1. hexagonal AlAgY(11-20) slab (#187), film thickness 4.6 Å: HSE06 (remark: doubtful: the cells may differ in a second way, such as a distortion that only some of them made, so their differences needn't come from the stated change) DOS within ~0.2 eV of E_F 0.673 states/eV per atom
2. 2H-niobium(IV) sulfide, Se replacing S, 1 in every 16 substituted: SevenNet-l3i5 (machine-learned potential) (remark: doubtful: it includes the strain energy of another functional's geometry) energy of substitution 0.35 eV
3. tetragonal ZrYSb (#139), Ga replacing Sb, 1 in every 10 substituted: HSE06 (remark: doubtful: it includes the strain energy of another functional's geometry) energy of substitution 1.46 eV
4. rhombohedral In2Mg2Sr2Ba(11-20) slab (#166), film thickness 5.2 Å: r²SCAN+SOC (remark: doubtful: so small a gap may close between the k-points) calculated band gap E_g 0.02 eV
5. tetragonal VZn2AcN4(100) slab (#121), film thickness 8.0 Å: r²SCAN+SOC (remark: doubtful: it includes the strain energy of another functional's geometry) surface energy σ 1.47 J/m^2
6. tetragonal GaCoMo (#107), neutral Mo-on-Ga antisite, 27-atom simulation cell: PBEsol DOS within ~0.4 eV of E_F 0.735 states/eV per atom, near-E_F spin polarization 7.16 %, largest local magnetic moment (spin contribution) 0.491 μ_B
7. monoclinic NdMg12 (#12), neutral interstitial H, supercell of 26 atoms, under magnesium-rich conditions: PBEsol (remark: doubtful: the cells may be in different spin or electronic states, so their differences needn't come from the stated change) formation energy E_f 0.57 eV
8. monoclinic ZrMgK2SeS3 (#6): MVS (remark: doubtful) direction-averaged hole mass m_h (harmonic mean) 0.830 m₀
9. Al2Ir6B, (111)-oriented film, approximately 9 Å thick, indexed in the ordered unit cell, with Ga on the outermost Al sites: r2SCAN work function Φ 5.32 eV
10. tetragonal MgP2 (#96), Be replacing Mg, 1 in every 16 substituted: r²SCAN0 calculated largest energy gap near the Fermi level 2.866 eV, calculated energy gap between occupied and unoccupied states 2.866 eV
11. triclinic Zr3PTe14 (#1), near configuration: rVV10 (remark: doubtful: the cells may differ in a second way, such as a distortion that only some of them made, so their differences needn't come from the stated change) energy change ΔE on forming the pair from isolated defects -0.357 eV
12. tetragonal PdLaSb2(100) slab (#129), film thickness 6.7 Å: HISS+SOC (remark: doubtful: it includes the strain energy of another functional's geometry) surface energy σ 0.95 J/m^2
13. tetragonal Al3AgNi2(110) slab (#123), film thickness 10.2 Å: r²SCAN+rVV10 (remark: doubtful) DOS within ~0.2 eV of E_F 0.405 states/eV per atom
14. InSbGeTe4, Cd replacing In in a sheet, 1 in every 4 substituted: PBEsol (remark: doubtful) net spin magnetisation per cell 0.162 μ_B, largest local magnetic moment (spin contribution) 0.014 μ_B
15. rhombohedral InAu4Sc2Mg (#166), neutral In-on-Au antisite (next to 6 Au, 1 In, 3 Mg and 4 Sc), 32-atom supercell, referenced to the pure elements: PET-OMat-S (machine-learned potential) formation energy E_f 0.90 eV
16. thortveitite-type dicobalt diphosphate: r²SCAN+rVV10 calculated band gap E_g 1.50 eV
17. rhombohedral GaZn2CuY4(11-20) slab (#166), film thickness 4.9 Å: HSE06 DOS within ~0.2 eV of E_F 0.918 states/eV per atom
18. tetragonal Zn2AuMg(100) slab (#119), film thickness 8.1 Å: PBEsol (remark: doubtful) DOS within ~0.2 eV of E_F 0.316 states/eV per atom
19. TiCr2MnO8 (Cm): PBEsol total magnetic moment per atom 0.58 μB/atom
20. tetragonal TiHf2O6(001) slab (#136), film thickness 14.0 Å: HISS calculated band gap E_g 4.66 eV
21. monoclinic Ge4Si11C (#6), neutral Si vacancy (site 6 of 11), 32-atom simulation cell: r²SCAN+D3(BJ) DOS within ~0.4 eV of E_F 0.129 states/eV per atom
22. trigonal Pd2HfP2 (#164): MVS DOS within ~0.4 eV of E_F 0.555 states/eV per atom
23. tetragonal MoTaN (#129), Cr replacing Mo, 1 in every 8 substituted: HSE06 energy of substitution 1.07 eV
24. tetragonal InPt2Sc2 (#127), neutral Sc vacancy, 30-atom supercell, referenced to the pure elements: PBEsol formation energy E_f 3.58 eV
25. tetragonal AlZnTi2(110) slab (#123), film thickness 3.9 Å: r2SCAN surface energy σ 1.81 J/m^2
26. alpha-elemental tin (#227), substitutional Nb atom, 12.5% Nb-doped: HSEsol DOS within ~0.4 eV of E_F 0.480 states/eV per atom
27. tetragonal RuTaO4(110) slab (#109), film thickness 7.2 Å: HSE06 IP 7.13 eV
28. ScPo (P63/mmc): r²SCAN+D3(BJ) DOS within ~0.2 eV of E_F 0.899 states/eV per atom
29. Sb2SSe2 (R3m), sheet, 1 layer: PBEsol+D3 calculated smallest valence-to-conduction band gap at the same k-point 1.038 eV; vs lab value: Sb2SSe2 (alloy, Pnma): band gap 1.25 eV (nanostructure, optical absorption)
30. hexagonal K2UF6 (potassium hexafluorouranate(IV)) (#189), (10-10) face, film thickness 5.7 Å: PBEsol+U largest local magnetic moment (spin contribution) 1.675 μ_B
31. monoclinic MoPAs (#12), Te replacing P, 1 in every 12 substituted: r2SCAN energy of substitution 1.83 eV
32. tetragonal SnInAu2Ba(110) slab (#129), film thickness 9.8 Å: HSE06 DOS within ~0.2 eV of E_F 0.366 states/eV per atom